Simulation summary

Compound & Space group & System & experiment & Method & Work function [eV] \\
\hline
Pb & Fm-3m & (111) surface, 17.3 Å slab, relaxed in the 1×1 cell, cut between atomic planes 2.88 Å apart & work function 3.8 eV ((111) face, 78 K, constant-current STS of field emission resonances) & r2SCAN & 3.9 \\